Calculated properties

SevenNet-0 (machine-learned potential) predicts that scheelite-type YVO4 (I41/a) (-3% uniaxial strain along [001]) has a V/N of 12.1 Å3/atom. As measured, unstrained YVO4 (I41/amd) has a volume of 13.28 Å³/atom (diffraction).

MACE-MPA-0+D3(BJ) (machine-learned potential) gives Al₅P₃As₂ (C2, no. 5) a formation energy of -0.52 eV per atom.

DFT (r2SCAN) predicts that Au4Cu3Li (I4/mmm) has a formation energy of -0.18 eV per atom.

rev-vdW-DF2 gives Ga₄AlInN₆ (Cmmm, no. 65) (uniaxial [001] strain of -0.8%) a V/N of 10.2 Å3/atom.

PET-OMat-S (machine-learned potential) predicts that In₄BNSb₄ (R3m, no. 160) has a C44 of 16.98 GPa, a Poisson's ratio (Hill) of 0.346, a Vickers hardness H_V from an empirical formula of 2.246 GPa, a polycrystalline P-wave velocity of 3.320 km/s, a S-wave velocity of the polycrystalline material of 1.612 km/s and a Debye temperature Θ_D from the average sound velocity of 177.2 K.

DFT (r2SCAN) gives monoclinic tungsten violet oxide (+0.75% (001) biaxial strain) a longest W bond length in the first coordination shell of 2.115 angstrom and a relative change in the (001) interplanar spacing of -0.498 %.

SCAN predicts that gamma-molybdenum monocarbide (P6̄m2, no. 187) has a near-Fermi-level density of states (DOS, window half-width ≈ 0.2 eV) of 0.196 states/eV per atom and an average Fermi velocity of 5.818 10⁵ m/s.

DFT (PBEsol) predicts that Sr₄Zn₈SnGeSi₆ (I4̄2m, no. 121) (under an applied pressure of 5 GPa) has a near-Fermi-level density of states (DOS, window half-width ≈ 0.4 eV) of 0.171 states/eV per atom.

hybrid DFT (HSE06) gives scandium digermanide (Cmcm, no. 63) (remark: doubtful: it includes the strain energy of another functional's geometry) a formation energy of -0.58 eV per atom.

r2SCAN0 predicts that germanium(IV) sulfide (P4₂/nmc, no. 137) (uniaxial [001] strain of +1%) has a computed VBM–CBM gap of 3.33 eV. As measured, unstrained GeS2 (phase not stated) has a band gap of 3.4 eV.

DFT (r2SCAN) predicts that TlSb₂Se (P1̄, no. 2) (remark: doubtful: the gap is so narrow that the bands may be crossed or inverted) has a computed minimum vertical band gap of 0.271 eV.

RS-DDH predicts that Al₄PAsSb₂ (Cm, no. 8) (uniaxial [001] strain of -3%) has a computed minimum vertical band gap of 1.621 eV.

PET-OMAD-S (machine-learned potential) predicts that RuCuZn₂ (Fm3̄m, no. 225) has a formation energy of -0.03 eV per atom.

DFT (LDA) predicts that TaV₂Ge₂ (P4/mbm, no. 127) (uniaxial [100] strain of +1%) has a V/N of 14.2 Å3/atom.

DFT (r2SCAN) gives IrBr₂I₂ (Cmmm, no. 65) a near-Fermi-level density of states (DOS, window half-width ≈ 0.2 eV) of 0.939 states/eV per atom.

optB86b-vdW gives ZnTaNi₂ (P4/mmm, no. 123) (in the MgTaNi₂ lattice) a computed VBM–CBM gap of 0.00 eV.

PET-OMat-S (machine-learned potential) predicts that BaPd₃Ni₂ (P6/mmm, no. 191) has a polycrystalline shear modulus in the Voigt-Reuss-Hill approximation of 42.25 GPa, an E_Hill of 111.0 GPa, a C11 of 139.3 GPa, a C12 of 64.98 GPa, a C13 of 80.91 GPa and a C33 of 170.1 GPa.

SevenNet-0+D3(BJ) (machine-learned potential) predicts that LaLu₂TaO₇ (Cmcm, no. 63) has a V/N of 13.2 Å3/atom.

r2SCAN+rVV10 predicts that PoSe₂ (R3̄m, no. 166) (uniaxial [11̄00] strain of +3%) has an energy difference ΔE with respect to the unstrained lattice of 5.136 meV atom⁻¹ and a uniaxial stress (+ tensile, − compressive) of 1.894 GPa.

r2SCAN+D3(BJ) predicts that CI₃F (Pnma, no. 62) (under an applied pressure of 3 GPa) has a V/N of 26.8 Å3/atom.

DFT (LDA) predicts that Mg₃Hg₂Se₅ (I4̄m2, no. 119) has a harmonic average of the effective mass of holes over crystal directions of 0.283 m0.

r2SCAN+rVV10 predicts that PbSn4O9 (C2) has a harmonic average of the effective mass of holes over crystal directions of 1.922 m0.

WC predicts that MgScAl₆ (P4/mmm, no. 123) (-1% (001) biaxial strain) has a near-Fermi-level density of states (DOS, window half-width ≈ 0.2 eV) of 0.385 states/eV per atom.

DFT (LDA) predicts that NbMoS4 (P2/m) has a formation energy of -1.02 eV per atom.

MVS predicts that CsNaBi₃ (Fmmm, no. 69) has a near-Fermi-level density of states (DOS, window half-width ≈ 0.2 eV) of 0.246 states/eV per atom.

DFT (r2SCAN) gives double perovskite Cs₂NaSmCl₆ (under an applied pressure of 8 GPa) a near-Fermi-level density of states (DOS, window half-width ≈ 0.2 eV) of 0.803 states/eV per atom, a degree of spin polarisation around E_F of 100 % and a maximum local spin moment of 4.954 μ_B.

hybrid DFT (HSE06) predicts that MoNi₂Zn (P4/mmm, no. 123) has a computed VBM–CBM gap of 0.00 eV.

DFT (PBEsol) predicts that Co₃Ni₇ (C2/m, no. 12) has a magnetic moment per atom of 0.96 μB/atom.

DFT (r2SCAN) predicts that Pb3Ge2SSe4 (R3m) has an electron effective mass of 0.21 m0.

BEEF-vdW gives Ir4Al5 (P-1) a V/N of 14.6 Å3/atom.

DFT (PBEsol) gives UIrGa5 (P4/mmm) (+0.5% uniaxial strain along [100]) (remark: without LO-TO splitting) a highest-frequency Γ mode without LO–TO splitting of 249 1/cm.

hybrid DFT (HSE06) gives In₂Hf₃N₄ (P3̄m1, no. 164) a V/N of 13.5 Å3/atom.